Crystal, Symmetry, System, lab value, Theory, Calculated VBM–CBM gap [eV]
β-indium monoselenide, -, -1% [0001] uniaxial strain, "unstrained InSe (P63/mmc): band gap = 1.34 eV (single crystal, 17 K, optical absorption edge)", GW (G0W0@HSE06), 1.46
Ag2InGaTe4, I-42m, -, "AgGa0.5In0.5Te2 (alloy, I-42d): band gap = 1.16 eV (film, 295 K, optical absorption edge)", HSE06, 0.63